Calculated properties

We ran DFT (PBEsol) on Al4N3P [No. 156] and found that its E_f is -1.0 eV/atom.

When RuSTe [No. 8] is calculated with SevenNet-l3i5 (machine-learned potential), the lowest optical phonon frequency at Γ (imaginary shown as negative) is 44.09 1/cm.

We ran mBJ on GeHf2O6 [No. 5] (remark: doubtful) and found that its harmonic mean of the directional hole effective masses is 4.517 m₀.

We ran SevenNet-l3i5 (machine-learned potential) on MgAgZnGe [F-43m] and found that its volume is 18 Å³ per atom.

When Na2PtO2 [No. 71] (biaxially strained by -2.4% in the (001) plane) is calculated with DFT (PBE), the lowest optical phonon frequency at Γ (imaginary shown as negative) is 116.2 1/cm.

When SnPt2Te6 [No. 164] is calculated with PET-OMat-S (machine-learned potential) (remark: doubtful: it includes the strain energy of another functional's geometry), the E_f is -0.3 eV/atom.

When ordered In0.5Ga0.5N [No. 166] is calculated with MACE-MPA-0 (machine-learned potential), the volume is 11 Å³ per atom.

We ran rigid-ion Morse (force field) on TiGe2O6 [No. 5] (biaxially strained by -3% in the (010) plane) and found that its strain energy E_s is 3.290 meV atom⁻¹ and its average in-plane stress (tensile positive) is -1.074 GPa.

We ran DFT-LDA on 4H-SiC [P63mc] (+1.2% shear strain between [11-20] and [1-100]) and found that its calculated min. direct gap is 3.260 eV. When unstrained SiC (3C, F-43m) is measured, the smallest direct gap is 6.0 eV (298 K).

We ran r2SCAN meta-GGA on CoNiGeSi [No. 6] (uniaxial [100] strain of -2.4%) and found that its density of electronic states g(E) within roughly 0.2 eV on either side of the Fermi level is 0.274 states/eV per atom.

When GeBi2Te4 [R-3m] (+2% biaxial strain in the (0001) plane, other dimensions held) is calculated with DFT-LDA, the calculated min. direct gap is 0.407 eV. Experimentally, unstrained GeBi2Te4 (R-3m) has a band gap of 0.18 eV.

We ran r2SCAN+rVV10 on Cu3Au-type TiPt3 and found that its E_f is -0.9 eV/atom.

We ran MACE-MPA-0 (machine-learned potential) on bismuth vanadate [No. 125] (biaxially strained by -1% in the (001) plane) and found that its volume is 13 Å³ per atom. Experimentally, unstrained BiVO4 (Pbcn) has a volume of 13.44 Å³/atom (diffraction).

When YRu2Si2 [I4/mmm] (at 4 GPa) is calculated with DFT-LDA, the density of electronic states g(E) within roughly 0.2 eV on either side of the Fermi level is 0.504 states/eV per atom.

When ZrCuSi2 [P4/nmm] is calculated with DFT (PBE) (remark: without LO-TO splitting), the highest Γ-point phonon frequency is 349 1/cm.

When Ba2NdIn [No. 225] is calculated with MACE-MPA-0 (machine-learned potential), the E_f is 0.0 eV/atom.

When MgInAlO4 [No. 74] (uniaxial [001] strain of -1%) is calculated with SevenNet-0+D3(BJ) (machine-learned potential), the strain energy E_s is 0.471 meV atom⁻¹ and the σ (uniaxial, tension positive) is -1.312 GPa.

We ran PBEsol+D3(BJ) on Ga2AlSbAs2 [No. 119] and found that its volume is 24 Å³ per atom.

We ran rVV10 on MoSnTe4 [No. 156] and found that its E_f is 0.1 eV/atom.

We ran DFT-LDA on Ni3S2 [R32] (+1.2% biaxial strain in the (11-20) plane) and found that its density of electronic states g(E) within roughly 0.2 eV on either side of the Fermi level is 0.372 states/eV per atom, its strain energy E_s is 2.856 meV atom⁻¹ and its average in-plane stress (tensile positive) is 2.986 GPa.

When ordered Na0.25Rb0.75H [No. 47] (uniaxial [010] strain of -0.5%) is calculated with HSE06@PBE, the calculated bandgap is 3.3 eV.

We ran PET-OMAD-S (machine-learned potential) on ordered Sn0.2Si0.8C [No. 156] (biaxially strained by +1.6% in the (0001) plane) and found that its volume is 12 Å³ per atom.

When WV2 [Fd-3m] is calculated with PET-OMAD-S (machine-learned potential), the volume is 14 Å³ per atom.

When InAlO3 [R3c] is calculated with DFT (PBEsol), the bulk modulus is 181 GPa.